DFT results

When Au(AsF₆)F₂ [P1̄] is calculated with r²SCAN+rVV10, the V/N is 13.9 Å³/atom.
We ran r2SCAN on Ar₂AgBiF₆ [Fm3̄m] and found that its V/N is 17.3 Å³/atom.
When H₂O [P4₂nm] is calculated with r²SCAN+rVV10, the V/N is 6.1 Å³/atom. Experiment gives H2O (R-3) a volume of 8.32 Å³/atom (diffraction).
We ran r²SCAN+U on manganese scandium fluoride (MnScF₆) [C2/m] and found that its V/N is 18.8 Å³/atom.